- WMoS3Te (P3m1, no. 156): HSE06+D3(BJ) theoretical smallest direct gap 1.234 eV
- Li2O (lithia) (Pnma, no. 62), +0.5% strain applied along the [010] axis: HSE06+BSE binding energy of the lowest direct exciton 0.944 eV, energy of the lowest bright exciton 6.515 eV, refractive index at 589 nm with excitons 1.810 [measured: unstrained Li2O (Fm-3m): refractive index 1.644 (at 589.3 nm, 293 K)]
- NaAg4Cl5 (I4/mmm, no. 139), -0.75% strain applied along the [001] axis: PBEsol energy relative to the unstrained cell 0.173 meV/atom, uniaxial stress, positive in tension -0.363 GPa
- Tl2Te (dithallium telluride) (P-3m1, no. 164): r²SCAN volume 36.3 Å³ per atom [measured: Tl2Te (C2/c): volume 32.68 Å³/atom (293 K, diffraction)]